DFT results

We ran PBEsol on Ti₃HfCP₃ (R3m, rhombohedral) (-1.5% uniaxial strain along [0001]) and found that its D(E) averaged from about 0.2 eV below to about 0.2 eV above EF is 0.489 states/eV per atom.
We ran revTPSS on Zr₂CSn MAX phase (-1.5% biaxial strain in the (0001) plane) and found that its D(E) averaged from about 0.2 eV below to about 0.2 eV above EF is 0.399 states/eV per atom.
When Ta4NbC5 (I4/mmm) is calculated with r²SCAN, the D(E) averaged from about 0.2 eV below to about 0.2 eV above EF is 0.309 states/eV per atom.
We ran PBEsol on ErHfC4 (Pmmm) (+0.5% biaxial strain in the (010) plane) and found that its D(E) averaged from about 0.2 eV below to about 0.2 eV above EF is 0.876 states/eV per atom, its spin polarization ratio near the Fermi energy is -78.48 %, its largest local spin magnetic moment μ_spin is 2.351 μ_B, its strain energy Es is 0.759 meV per atom and its mean in-plane normal stress in the tension-positive convention is 2.467 GPa.
When TaCo7 (P4/mmm) is calculated with PBEsol (remark: doubtful), the D(E) averaged from about 0.2 eV below to about 0.2 eV above EF is 1.030 states/eV per atom and the spin polarization ratio near the Fermi energy is -63.83 %.
When FeO (Fm-3m) is calculated with PBEsol, the D(E) averaged from about 0.2 eV below to about 0.2 eV above EF is 0.643 states/eV per atom, the average electron speed at the Fermi level is 3.033 10⁵ m/s, the spin polarization ratio near the Fermi energy is -93.03 %, the Voigt–Reuss–Hill shear modulus is 47.85 GPa, the VRH Young's modulus is 133.4 GPa and the second-order elastic constant C11 is 316.0 GPa. When FeO (Fm-3m) is measured, the shear modulus is 46.8 GPa (cubic, single crystal, isotropic average from single-crystal constants, nonstoichiometric wüstite, zero-pressure value of linear fit, GHz ultrasonic interferometry) and the C11 is 217 GPa (wüstite, single crystal).
We ran r²SCAN on yttrium nickel borocarbide (I4/mmm, tetragonal) and found that its D(E) averaged from about 0.2 eV below to about 0.2 eV above EF is 0.465 states/eV per atom.
We ran PBE on ordered CuTe₀.₅Se₀.₅ (P6̄m2, hexagonal) (-3% biaxial strain in the (0001) plane, other dimensions held) and found that its D(E) averaged from about 0.2 eV below to about 0.2 eV above EF is 0.535 states/eV per atom, its strain energy Es is 21.30 meV per atom and its mean in-plane normal stress in the tension-positive convention is -6.423 GPa.
When Pd₃Au₃Sn₂ (Pmm2, orthorhombic) (-1.6% biaxial strain in the (001) plane) is calculated with PBEsol, the D(E) averaged from about 0.2 eV below to about 0.2 eV above EF is 0.421 states/eV per atom, the strain energy Es is 2.640 meV per atom and the mean in-plane normal stress in the tension-positive convention is -1.331 GPa.
We ran PBE on scandium monophosphide (P6₃/mmc, hexagonal) (remark: doubtful) and found that its D(E) averaged from about 0.2 eV below to about 0.2 eV above EF is 0.070 states/eV per atom.
We ran PBEsol on Hf2Si3Ge5 (I-4m2) and found that its D(E) averaged from about 0.2 eV below to about 0.2 eV above EF is 0.429 states/eV per atom.
When Au₂InSn₂Sb (P4̄m2, tetragonal) is calculated with PBEsol (remark: doubtful), the D(E) averaged from about 0.2 eV below to about 0.2 eV above EF is 0.462 states/eV per atom.
When B2 CoFe is calculated with AM05, the D(E) averaged from about 0.2 eV below to about 0.2 eV above EF is 0.819 states/eV per atom, the average electron speed at the Fermi level is 3.601 10⁵ m/s, the spin polarization ratio near the Fermi energy is -62.04 % and the largest local spin magnetic moment μ_spin is 2.744 μ_B. When it is measured, the ordered moment is 3 μB (B2, for Fe, ordered alloy, approximate value, polarised neutron diffraction).
When ScRu (Pm3̄m, cubic) (on the lattice of ScPt) is calculated with WC, the D(E) averaged from about 0.2 eV below to about 0.2 eV above EF is 1.091 states/eV per atom and the average electron speed at the Fermi level is 4.527 10⁵ m/s.
When palladium is calculated with PBE, the D(E) averaged from about 0.2 eV below to about 0.2 eV above EF is 2.261 states/eV per atom and the average electron speed at the Fermi level is 2.810 10⁵ m/s.
When RuNbSe₄ (P6̄m2, hexagonal) is calculated with PBE, the D(E) averaged from about 0.2 eV below to about 0.2 eV above EF is 0.802 states/eV per atom.
When Mn₂Co₄SnSb (R3̄m, rhombohedral) (on the lattice of Mn2Co4GeSb) is calculated with PBE, the D(E) averaged from about 0.2 eV below to about 0.2 eV above EF is 0.305 states/eV per atom, the spin polarization ratio near the Fermi energy is 44.44 % and the largest local spin magnetic moment μ_spin is 3.110 μ_B.
We ran rVV10 on cobalt thiophosphate (C2, monoclinic) (remark: not the ground state; doubtful) and found that its D(E) averaged from about 0.2 eV below to about 0.2 eV above EF is 0.563 states/eV per atom and its largest local spin magnetic moment μ_spin is 0.659 μ_B. Experimentally, CoPS3 (monoclinic layered, C2/m) has an ordered moment of 3.5 μB (single crystal, for Co, 10 K, single-crystal neutron diffraction).
We ran r²SCAN on TiWMoC₂ (R3m, rhombohedral) and found that its D(E) averaged from about 0.2 eV below to about 0.2 eV above EF is 0.650 states/eV per atom.
We ran r²SCAN+rVV10 on Cu3Au-type MnPt₃ and found that its D(E) averaged from about 0.2 eV below to about 0.2 eV above EF is 0.724 states/eV per atom, its average electron speed at the Fermi level is 4.532 10⁵ m/s, its spin polarization ratio near the Fermi energy is 20.42 % and its largest local spin magnetic moment μ_spin is 4.056 μ_B. In the lab, it shows an ordered moment of 3.6 μB (Cu3Au type, for Mn, 77 K, neutron diffraction and magnetization).
When Nb2VN3 (P-3m1) (at 1.5 GPa) is calculated with LDA, the D(E) averaged from about 0.2 eV below to about 0.2 eV above EF is 0.597 states/eV per atom.
We ran r²SCAN+rVV10 on TiSSe (P3̄m1, trigonal) and found that its D(E) averaged from about 0.2 eV below to about 0.2 eV above EF is 0.216 states/eV per atom.
We ran RPBE on a 2D form of HfZrSe₃Te (+1% biaxial strain in its plane) (remark: doubtful) and found that its D(E) averaged from about 0.2 eV below to about 0.2 eV above EF is 0.099 states/eV per atom.
When PbSiP2 (P3m1) (on the lattice of PbSiAs2) is calculated with PBE, the D(E) averaged from about 0.2 eV below to about 0.2 eV above EF is 0.569 states/eV per atom and the average electron speed at the Fermi level is 4.482 10⁵ m/s.